Calculated properties

HSE06 predicts that monoclinic ordered Cd0.25Zn0.75S0.75Se0.25 (Cm) has a cell parameter a of 14.70 angstrom, a lattice parameter b of 3.954 angstrom, a length of lattice vector c of 6.876 angstrom, a density ρ of 4.546 g/cm3, an average nearest-neighbor distance of 2.383 angstrom and an angle β between the conventional lattice vectors a and c of 117.8 degrees.

LDA gives Sr2Ir2Si (C2/c) (remark: doubtful: it includes the strain energy of another functional's geometry) a formation energy per atom of -0.58 eV atom⁻¹.

rVV10 gives a neutral Al vacancy (V(Al)) (next to 4 P) in orthorhombic ordered AlP0.75As0.25 (Pmm2) (32-atom supercell) (remark: doubtful: the moment doesn't fit the electron count, so bands are partly filled on this k-mesh) a total magnetization of the cell of 2.898 μB and a largest on-site spin moment of 0.269 μB.

HSE06 gives a Hf-on-Sr substitution (Hf(Sr)) in orthorhombic perovskite O3SrZr (Pnma) (1 out of 8) a calculated width of the largest electronic gap close to EF of 5.556 eV and a calculated gap between the highest occupied and lowest unoccupied levels of 0.000 eV.

GGA-PBEsol predicts that a Ru-on-Fe substitution (Ru(Fe)) (8-fold site) in hexagonal Fe5Si3 (P63/mcm) (1 out of 20) has a ΔE_sub of 0.72 eV.

r²SCAN gives an In-on-Zn substitution (In(Zn)) in cubic HfMgZn2 (Fm-3m) (1 out of 16) a cell parameter a of 6.533 angstrom, an average distance from the dopant site to its 8 nearest neighbors of 2.921 angstrom and an atomic volume change ΔΩ/Ω0 of 1.740 %.

MACE-MPA-0 (machine-learned potential) predicts that Br substituting for Si in diamond cubic Si (Fd-3m) (1 in 54) has a ΔE_sub of 2.16 eV.

r²SCAN gives a neutral O interstitial defect (O(i)) in monoclinic ordered Ga0.125Al0.875Sb (Cm) (32-atom supercell) a maximum atomic displacement in the host lattice of 0.740 angstrom.

optB88-vdW gives a Se-on-S substitution (Se(S)) in cubic Pd3S4 (Fd-3m) (1 out of 32) a density of states N(E) averaged over approximately EF ± 0.4 eV of 0.461 states/eV per atom.

TASK predicts that a Ta-on-Mo substitution (Ta(Mo)) (site 2 of 2) in beta-MgMoO4 (C2/m) (1 out of 4) has a total magnetization of the cell of 0.997 μB and a largest on-site spin moment of 0.369 μB.

r²SCAN predicts that C substituting for N (next to 3 Cr and 3 Nb) in Cr2NbMoN4 (P3m1) (1 in 16) has a density of states N(E) averaged over approximately EF ± 0.4 eV of 0.495 states/eV per atom.

LAK gives monoclinic ordered Ge0.5Si0.5O2 (Pc) an electron effective mass of 0.53 m₀.

GGA-PBEsol gives triclinic Pb6STe5 (P-1) a calculated width of the largest electronic gap close to EF of 0.571 eV and a calculated gap between the highest occupied and lowest unoccupied levels of 0.571 eV.

GGA-PBEsol predicts that Ga substituting for Co (site 1 of 2) in Co3Se4O10Cl2 (C2/m) (1 in 6) has a calculated gap between the highest occupied and lowest unoccupied levels of 0.000 eV.

rMS-RPBEl gives trigonal In2Mg3Pd4 (P-3m1) a density of states N(E) averaged over approximately EF ± 0.4 eV of 0.371 states/eV per atom.

r²SCAN gives a Li-on-Mg substitution (Li(Mg)) in hexagonal Au2MgY (P63/mmc) (1 out of 8) a density of states N(E) averaged over approximately EF ± 0.4 eV of 0.514 states/eV per atom.

GGA-PBEsol gives a neutral H interstitial defect (H(i)) in orthorhombic Se2SnZn (Pmmn) (relative to the pure elements, supercell of 32 atoms) a formation enthalpy of 1.39 eV.

r²SCAN predicts that a Cd-on-In substitution (Cd(In)) (4-fold site) in orthorhombic In3La2MgZn4 (C222) (1 out of 9) has a ΔE_sub of 0.57 eV.

GGA-PBEsol predicts that tetragonal BaO6ReSr2 (I4/m) has a calculated bandgap energy of 0.00 eV.

HSE12s predicts that the (0 1 0) face of monoclinic CaIn2Ni2 (C2/m) (9.9 Å thick layer) (remark: doubtful: it includes the strain energy of another functional's geometry) has an E_surf of 0.99 J m⁻².

r²SCAN gives monoclinic Nb3O8V (C2/m) a net magnetic moment μ of 0.16 μB per atom.

GGA-PBEsol gives the (1 0 0) face of tetragonal Mo4Zr (I4/m) (7.2 Å thick layer) an E_surf of 2.78 J m⁻².

HSE06 predicts that a Ge-on-As substitution (Ge(As)) (6-fold site) in monoclinic As2W (C2/m) (1 out of 24) (remark: doubtful: it includes the strain energy of another functional's geometry) has a ΔE_sub of -0.06 eV.

Experiment gives BiO3Sc (C2) a volume of 13.73 Å³/atom (diffraction). SevenNet-0 (machine-learned potential) predicts that monoclinic BiO3Sc (P21/c) has a volume of 14.4 Å^3/atom.

BLYP predicts that the (1 1 0) face of orthorhombic CaIrO3 (Cmcm) (9.0 Å thick layer) (remark: doubtful: it includes the strain energy of another functional's geometry) has an E_surf of 1.43 J m⁻².

r2SCAN+D3(BJ) gives a Ru-on-Nb substitution (Ru(Nb)) in triclinic Nb2O5 (P-1) (1 out of 8) a total magnetization of the cell of 3 μB and a largest on-site spin moment of 1.417 μB.

GGA-PBEsol predicts that a Nb-on-Ru substitution (Nb(Ru)) in tetragonal Al3Ru2 (I4/mmm) (1 out of 10) has a ΔE_sub of 1.63 eV.

LDA gives a neutral As vacancy (V(As)) (next to 4 In) in trigonal ordered In0.625Ga0.375As (P3m1) (32-atom supercell) a calculated gap between the highest occupied and lowest unoccupied levels of 0.000 eV.

GGA-PBEsol gives the (11-20) surface of Rb2MnHgCl6 (R-3) (10.9 Å film) (remark: not the ground state) an E_surf of 0.12 J m⁻².

rVV10 gives trigonal GaGeSbSe (P3m1) (remark: doubtful: it relaxed to a cell whose proportions differ from the given one's by over 8%) a calculated Eg (direct) of 0.378 eV.

r²SCAN predicts that tetragonal Ag4AlMg3 (I4/mmm) has a density of states N(E) averaged over approximately EF ± 0.4 eV of 0.222 states/eV per atom.

HSE06 gives the (1 0 1) face of tetragonal AlSc5Zn4 (P4/mmm) (6.5 Å thick layer) (remark: doubtful: it includes the strain energy of another functional's geometry) an E_surf of 1.56 J m⁻².